{"formula": "In2Ga5As6Sb", "sg": "#160", "xc": "DFT-r2SCAN", "a-axis length [Å]": 4.146, "cell parameter along the c axis [Å]": 71.26, "density [g/cm^3]": 5.397, "average nearest-neighbor distance [Å]": 2.486}
{"formula": "FeCoSi", "sg": "#156", "xc": "DFT-PBEsol", "a-axis length [Å]": 3.901, "cell parameter along the c axis [Å]": 4.813, "density [g/cm^3]": 7.481, "average nearest-neighbor distance [Å]": 2.365, "min. Co–1NN distance [Å]": 2.344, "longest Co–X distance (X = first-shell neighbor) [Å]": 2.844}
{"formula": "SnPtS4", "sg": "P-4m2", "xc": "DFT-HSE06", "a-axis length [Å]": 7.217, "cell parameter along the c axis [Å]": 10.09, "density [g/cm^3]": 5.587, "average nearest-neighbor distance [Å]": 2.434, "min. Pt–1NN distance [Å]": 2.368, "longest Pt–X distance (X = first-shell neighbor) [Å]": 2.390}
{"formula": "Mo2RhNi", "sg": "#59", "case": "+1.5% biaxial strain in the (001) plane", "xc": "DFT-r2SCAN", "a-axis length [Å]": 4.419, "b [Å]": 5.388, "cell parameter along the c axis [Å]": 4.704, "density [g/cm^3]": 10.48, "average nearest-neighbor distance [Å]": 2.641, "min. Rh–1NN distance [Å]": 2.672}
{"formula": "L12 TiPd3", "case": "-1.2% uniaxial strain along [111]", "xc": "DFT-r2SCAN", "a-axis length [Å]": 3.891, "density [g/cm^3]": 10.35, "average nearest-neighbor distance [Å]": 2.737, "min. Ti–1NN distance [Å]": 2.737, "longest Ti–X distance (X = first-shell neighbor) [Å]": 2.765, "average Poisson strain [%]": 0.314, "expt.": "unstrained TiPd3 (Pm-3m): a = 3.82 Å (diffraction)"}
{"formula": "cubic CaSiO3 perovskite", "sg": "#221", "xc": "DFT-HSE06", "a-axis length [Å]": 3.570, "density [g/cm^3]": 4.240, "average nearest-neighbor distance [Å]": 1.933, "min. Si–1NN distance [Å]": 1.785, "longest Si–X distance (X = first-shell neighbor) [Å]": 1.785, "expt.": "density = 4.23 g/cm³ (perovskite, 298 K)"}
{"formula": "Ti2SnSe6", "sg": "P-31m", "case": "at 1 GPa", "xc": "r2SCAN+D3(BJ)", "a-axis length [Å]": 6.329, "cell parameter along the c axis [Å]": 5.920, "density [g/cm^3]": 5.565, "average nearest-neighbor distance [Å]": 2.578, "min. Se–1NN distance [Å]": 2.565, "longest Se–X distance (X = first-shell neighbor) [Å]": 2.687}
{"formula": "Ti6SiC2", "sg": "#174", "xc": "DFT-r2SCAN", "a-axis length [Å]": 6.479, "cell parameter along the c axis [Å]": 3.184, "density [g/cm^3]": 4.867, "average nearest-neighbor distance [Å]": 2.347}
{"formula": "Hg5Mg2Te7", "sg": "#166", "xc": "DFT-r2SCAN", "a-axis length [Å]": 4.281, "cell parameter along the c axis [Å]": 73.83, "density [g/cm^3]": 8.267, "average nearest-neighbor distance [Å]": 3.018}
{"formula": "BaSrYTaO6", "sg": "#82", "xc": "DFT-HSE06", "a-axis length [Å]": 5.867, "cell parameter along the c axis [Å]": 8.445, "density [g/cm^3]": 6.750, "average nearest-neighbor distance [Å]": 2.157}
{"formula": "SiBi4Te7", "sg": "P-3m1", "case": "+0.75% biaxial strain in the (0001) plane", "xc": "r2SCAN+rVV10", "a-axis length [Å]": 4.373, "cell parameter along the c axis [Å]": 24.25, "density [g/cm^3]": 7.266, "average nearest-neighbor distance [Å]": 3.055, "min. Bi–1NN distance [Å]": 3.061, "longest Bi–X distance (X = first-shell neighbor) [Å]": 3.277}
{"formula": "palmierite-type Ba3Nb2O8", "xc": "DFT-HSE06", "a-axis length [Å]": 6.092, "cell parameter along the c axis [Å]": 21.19, "density [g/cm^3]": 5.309, "average nearest-neighbor distance [Å]": 2.019, "min. Nb–1NN distance [Å]": 1.822, "longest Nb–X distance (X = first-shell neighbor) [Å]": 1.844, "expt.": "a = 6.048, c = 21.289 Å (diffraction)"}
{"formula": "BaZnPb2", "sg": "#139", "case": "+1% uniaxial strain along [110]", "xc": "DFT-r2SCAN", "a-axis length [Å]": 5.217, "cell parameter along the c axis [Å]": 17.74, "density [g/cm^3]": 8.489, "average nearest-neighbor distance [Å]": 3.305, "min. Ba–1NN distance [Å]": 3.279, "longest Ba–X distance (X = first-shell neighbor) [Å]": 3.807}
{"formula": "Ca2Ni3As", "sg": "R-3m", "xc": "DFT-r2SCAN", "a-axis length [Å]": 5.191, "cell parameter along the c axis [Å]": 12.25, "density [g/cm^3]": 5.772, "average nearest-neighbor distance [Å]": 2.679}
{"formula": "TeBr3", "sg": "Cm", "xc": "HSE06+D3", "a-axis length [Å]": 7.008, "b [Å]": 12.07, "cell parameter along the c axis [Å]": 7.386, "density [g/cm^3]": 4.136, "average nearest-neighbor distance [Å]": 2.616, "angle β between the conventional lattice vectors a and c [deg]": 109.2}
{"formula": "In2GaAs3", "sg": "C2/m", "case": "at 4 GPa", "xc": "DFT-PBEsol", "a-axis length [Å]": 5.674, "b [Å]": 5.436, "cell parameter along the c axis [Å]": 15.82, "density [g/cm^3]": 7.134, "average nearest-neighbor distance [Å]": 2.628, "min. In–1NN distance [Å]": 2.718}